WV$_2$C$_3$ in Amm2 was studied in PBEsol, where its enthalpy of formation equals -0.16 eV/atom.
Within PBEsol, PdAu$_3$ in Imm2 is found to have a near-Fermi-level density of states (DOS, window half-width ≈ 0.4 eV) of 0.371 states/eV per atom, a largest normal-mode wavenumber at the simulation cell's Brillouin-zone center of 176.1 1/cm and a mixing enthalpy (reference states: Pd and Au, both in space group P63/mmc) of -63.07 meV atom⁻¹.
AuBiS$_2$ in R$\bar{3}$m ((0001)-plane biaxial strain: +1.5%, cell clamped out of plane) was studied in PET-OMat-S (machine-learned potential) (remark: without LO-TO splitting), where its top zone-centre optical mode equals 362 1/cm.
Within r2SCAN+SOC, L21 FeCo$_2$Ge (-1.2% strain applied along the [110] axis) is found to have a net magnetization of 1.50 μ_B/atom. Measurements on unstrained FeCo2Ge (Fm-3m) find a saturation moment per atom of 1.498 μB (polycrystal, saturation magnetization).
Ga3AlN4 in Cm was studied in PBEsol (remark: without LO-TO splitting), where its top zone-centre optical mode equals 850 1/cm.
Ca$_3$SiO$_5$ in P$\bar{4}$3m was studied in PBEsol, where its lowest zone-center optical phonon frequency (negative if imaginary) equals 141.6 1/cm, its average high-frequency dielectric constant equals 3.371, its n$_{avg}$ (long-wavelength limit, mean over directions) equals 1.836 and its refractive index difference n$_e$ − n$_o$ equals 0.000. Experiment gives Ca3SiO5 (alite) a refractive index of 1.718 (at 589 nm). Experiment gives Ca3SiO5 (hatrurite, R3m) a size of the birefringence of 0.006 (at 589 nm, approximate value, natural mineral).
Ca3La3As2PS3 in Cm was studied in r2SCAN, where its reciprocal of the direction-averaged inverse hole effective mass equals 0.675 mₑ, its largest normal-mode wavenumber at the simulation cell's Brillouin-zone center equals 251.6 1/cm and its mixing enthalpy with respect to R3m CaLaAsS and R3m CaLaPS equals 0.912 meV atom⁻¹.
ordered Sn$_{0.6}$Si$_{0.3}$Ge$_{0.1}$ in R3m (pressure: 3 GPa) was studied in PBEsol (remark: without LO-TO splitting), where its top zone-centre optical mode equals 376 1/cm.
Cu$_2$GeTe$_3$ in Imm2 (-0.75% strain applied along the [001] axis) was studied in HSE06, where its average volume per atom equals 27.0 A^3/atom.
Within r2SCAN, CaHgSe2 in R-3m is found to have a m$_e$* of 0.12 mₑ.
InAl$_3$Ga$_3$P$_4$Sb$_3$ in Cm was studied in DSH, where its calculated energy gap equals 0.97 eV.
Within MACE-MPA-0 (machine-learned potential), Zr2Cd3 in P4/nmm (on the lattice of Zr2Au3) (remark: without LO-TO splitting) is found to have a top zone-centre optical mode of 200 1/cm.
Within LDA, Sr$_2$SbBr in I4$_1$/amd (remark: doubtful) is found to have a static dielectric constant of 14.9.
Within evGW0@r2SCAN, Na$_3$HF$_2$ in Immm (-1.6% strain applied along the [001] axis) is found to have a calculated min. direct gap of 9.765 eV.
MgLu$_2$HfO$_6$ in R3 was studied in MACE-MPA-0 (machine-learned potential), where its polycrystalline shear modulus in the Voigt-Reuss-Hill approximation equals 74.12 GPa, its VRH-averaged elastic modulus E equals 189.5 GPa, its elastic tensor component C$_{11}$ equals 274.0 GPa, its elastic tensor component C$_{12}$ equals 124.7 GPa, its elastic tensor component C$_{13}$ equals 82.45 GPa and its elastic tensor component C$_{33}$ equals 191.2 GPa.
Within MACE-MPA-0 (machine-learned potential), Mn2SnS4 in Cmmm (+1.5% shear strain between [010] and [100]) is found to have a lowest zone-center optical phonon frequency (negative if imaginary) of 71.00 1/cm.
Within r2SCAN+D3(BJ)-ATM, TiNb$_2$Si$_2$C$_5$ in P3m1 is found to have an enthalpy of formation of -0.15 eV/atom.
PdIrGe in P63mc was studied in r2SCAN, where its near-Fermi-level density of states (DOS, window half-width ≈ 0.2 eV) equals 0.398 states/eV per atom, its direction-averaged ω$_p$ equals 5.649 eV, its unscreened plasma energy in the basal plane equals 6.226 eV, its ħω_p,c equals 4.265 eV, its direction-averaged ρλ equals 12.20 10⁻¹⁶ Ω m² and its product of resistivity and electron mean free path in the ab plane equals 10.07 10⁻¹⁶ Ω m².
Within SevenNet-0 (machine-learned potential), Hf$_2$TiTaN in P4/mmm is found to have a lowest zone-center optical phonon frequency (negative if imaginary) of 37.77 1/cm.
Within r2SCAN, Pd2CuIn in P4/mmm is found to have a bulk elastic modulus of 152 GPa.
TiNbC in Cm was studied in HSE06, where its average volume per atom equals 13.4 A^3/atom.
Within PBEsol, LiNbS$_3$ in R3c (remark: without LO-TO splitting) is found to have a top zone-centre optical mode of 446 1/cm.
TiNbNi2Zn2 in P-3m1 (at 20 GPa) was studied in r2SCAN, where its lowest zone-center optical phonon frequency (negative if imaginary) equals 107.6 1/cm.
ordered MgBr$_{0.5}$I$_{1.5}$ in Pm (+1.5% strain applied along the [010] axis) was studied in LDA, where its average volume per atom equals 30.8 A^3/atom.
Within rev-vdW-DF2, BaGaAlSe$_4$ in P4/nbm (remark: doubtful) is found to have a reciprocal of the direction-averaged inverse hole effective mass of 0.607 mₑ.
Mg3Zn3GeO8 in C2/m was studied in HSE06, where its calculated min. direct gap equals 3.999 eV.
ordered Si$_{0.5}$Sn$_{0.5}$ in Pmma (+3.6% (001) biaxial strain) was studied in SCAN0, where its calculated energy gap equals 0.82 eV.
ScNb$_2$Mg in P4/mmm was studied in HSE06, where its bulk elastic modulus equals 105 GPa.
SrPbP in P4/nmm (at 1.5 GPa) was studied in HSE06, where its calculated energy gap equals 0.00 eV.
ordered Mg$_{0.8}$Zn$_{0.2}$S in R$\bar{3}$m was studied in PBEsol (remark: without LO-TO splitting), where its top zone-centre optical mode equals 392 1/cm.
Within r2SCAN, ordered Si$_{0.5}$Ge$_{0.125}$Sn$_{0.375}$ in Pmm2 is found to have an average volume per atom of 25.5 A^3/atom.
Within r2SCAN+D3(BJ), SrCaBi4O8 in Cm (+2.4% biaxial strain in the (100) plane, other dimensions held) is found to have an average distance from each atom to its closest neighbor of 2.108 Å, a min. O–1NN distance of 2.005 Å and a longest O–X distance (X = first-shell neighbor) of 2.297 Å.